compound & space group & method & remark & result & experimental value \\
\hline
Hg4SSe3 & Pmm2 & Stillinger-Weber (force field) & - & G$_{VRH}$ 20.00 GPa; VRH-averaged elastic modulus E 53.56 GPa; Poisson's ratio (Voigt–Reuss–Hill average) 0.339; longitudinal wave velocity of the polycrystalline aggregate 3.176 km s⁻¹; transverse wave speed c$_T$ in a polycrystalline solid 1.569 km s⁻¹; Debye temperature derived from elastic moduli 174.0 K & - \\
LuSF & P4/nmm, tetragonal & DFT (PBEsol) & - & G$_{VRH}$ 65.46 GPa; VRH-averaged elastic modulus E 166.4 GPa; elastic modulus C$_{11}$ 199.3 GPa; elastic modulus C$_{12}$ 83.71 GPa; elastic modulus C$_{13}$ 80.26 GPa & - \\
InLu$_3$O$_6$ & R-3, rhombohedral & SevenNet-0 (machine-learned potential) & - & G$_{VRH}$ 60.05 GPa; VRH-averaged elastic modulus E 158.6 GPa; elastic modulus C$_{11}$ 241.1 GPa; elastic modulus C$_{12}$ 98.16 GPa; elastic modulus C$_{13}$ 113.4 GPa; elastic modulus C$_{33}$ 196.8 GPa & - \\
SnBe$_2$SiP$_4$ & I-4, tetragonal & PET-OMAD-S (machine-learned potential) & - & G$_{VRH}$ 52.36 GPa; VRH-averaged elastic modulus E 129.9 GPa; elastic modulus C$_{11}$ 134.4 GPa; elastic modulus C$_{12}$ 57.23 GPa; elastic modulus C$_{13}$ 58.33 GPa; elastic modulus C$_{33}$ 132.8 GPa & - \\
Ir2Pt & P-3m1 & PET-OMat-S (machine-learned potential) & - & G$_{VRH}$ 135.1 GPa; VRH-averaged elastic modulus E 352.1 GPa; elastic modulus C$_{11}$ 498.4 GPa; elastic modulus C$_{12}$ 217.8 GPa; elastic modulus C$_{13}$ 184.6 GPa; elastic modulus C$_{33}$ 508.7 GPa & - \\
BiAu$_2$Ba$_4$P & Pmmm, orthorhombic & MACE-MPA-0 (machine-learned potential) & - & G$_{VRH}$ 13.29 GPa; VRH-averaged elastic modulus E 34.09 GPa; elastic modulus C$_{11}$ 43.82 GPa; elastic modulus C$_{12}$ 20.70 GPa; elastic modulus C$_{13}$ 13.65 GPa; elastic modulus C$_{33}$ 51.73 GPa & - \\
WSSe & R3m, rhombohedral & rVV10 & - & G$_{VRH}$ 35.15 GPa; VRH-averaged elastic modulus E 87.01 GPa; elastic modulus C$_{11}$ 200.3 GPa; elastic modulus C$_{12}$ 45.19 GPa; elastic modulus C$_{13}$ 16.03 GPa & - \\
Al$_3$CuCo$_4$ & P4mm, tetragonal & PET-OMat-S (machine-learned potential) & - & G$_{VRH}$ 52.29 GPa; VRH-averaged elastic modulus E 140.2 GPa; elastic modulus C$_{11}$ 166.8 GPa; elastic modulus C$_{12}$ 147.4 GPa; elastic modulus C$_{13}$ 129.1 GPa; elastic modulus C$_{33}$ 172.0 GPa & - \\
CrNb$_2$Ti$_2$N$_5$ & R3m, rhombohedral & MACE-MPA-0 (machine-learned potential) & - & G$_{VRH}$ 117.4 GPa; VRH-averaged elastic modulus E 308.4 GPa; Γ-point frequency of the computational cell's topmost phonon branch 556.3 1/cm; relative energy taking the R-3m atomic ordering with 29% unlike-species pairs as zero 13.76 meV/atom; Poisson's ratio (Voigt–Reuss–Hill average) 0.313; longitudinal wave velocity of the polycrystalline aggregate 7.982 km s⁻¹ & - \\
Ca2Ag & I4/mcm & PET-OMAD-S (machine-learned potential) & - & G$_{VRH}$ 16.09 GPa; VRH-averaged elastic modulus E 40.88 GPa; elastic modulus C$_{11}$ 52.47 GPa; elastic modulus C$_{12}$ 21.29 GPa; elastic modulus C$_{13}$ 19.11 GPa; elastic modulus C$_{33}$ 44.19 GPa & - \\
PbGaV$_4$ & P4/mmm, tetragonal & PET-MAD-S 1.6 (machine-learned potential) & - & G$_{VRH}$ 63.84 GPa; VRH-averaged elastic modulus E 165.9 GPa; elastic modulus C$_{11}$ 197.3 GPa; elastic modulus C$_{12}$ 131.7 GPa; elastic modulus C$_{13}$ 98.95 GPa; elastic modulus C$_{33}$ 192.2 GPa & - \\
Pd$_5$CrAs & P4/mmm, tetragonal & PET-OMat-S (machine-learned potential) & not the ground state & G$_{VRH}$ 51.43 GPa; VRH-averaged elastic modulus E 138.1 GPa; elastic modulus C$_{11}$ 189.8 GPa; elastic modulus C$_{12}$ 130.4 GPa; elastic modulus C$_{13}$ 120.9 GPa; elastic modulus C$_{33}$ 193.1 GPa & - \\
Mo$_4$Ru$_3$ & I4/mmm, tetragonal & MACE-MPA-0 (machine-learned potential) & doubtful: it relaxed to a cell whose proportions differ from the given one's by over 8% & G$_{VRH}$ 34.03 GPa; VRH-averaged elastic modulus E 97.91 GPa; elastic modulus C$_{11}$ 316.3 GPa; elastic modulus C$_{12}$ 264.2 GPa; elastic modulus C$_{13}$ 265.5 GPa; elastic modulus C$_{33}$ 258.8 GPa & - \\
B$_2$PAs & I-42d, tetragonal & DFT (PBEsol) & - & G$_{VRH}$ 144.9 GPa; VRH-averaged elastic modulus E 331.6 GPa; elastic modulus C$_{11}$ 310.6 GPa; elastic modulus C$_{12}$ 76.62 GPa; elastic modulus C$_{13}$ 78.07 GPa & - \\
indium monoantimonide-I & - & DFT-LDA & - & G$_{VRH}$ 22.08 GPa; VRH-averaged elastic modulus E 57.41 GPa; elastic modulus C$_{11}$ 67.33 GPa; elastic modulus C$_{12}$ 38.18 GPa; elastic modulus C$_{44}$ 29.16 GPa; Poisson's ratio (Voigt–Reuss–Hill average) 0.300 & shear modulus 22.1 GPa (isotropic average of measured elastic constants), Young's modulus 61.9 GPa (zincblende, isotropic polycrystal average), C11 67.2 GPa (zincblende, 298 K), C12 35.6 GPa (zincblende), C44 30.2 GPa (ZnS type, single crystal, adiabatic), Poisson's ratio 0.298 (isotropic average of measured elastic constants) \\
NbBiBa$_2$O$_6$ & C2/m, monoclinic & DFT (r2SCAN) & - & G$_{VRH}$ 44.55 GPa; VRH-averaged elastic modulus E 120.3 GPa; Poisson's ratio (Voigt–Reuss–Hill average) 0.351; longitudinal wave velocity of the polycrystalline aggregate 5.231 km s⁻¹; transverse wave speed c$_T$ in a polycrystalline solid 2.509 km s⁻¹ & - \\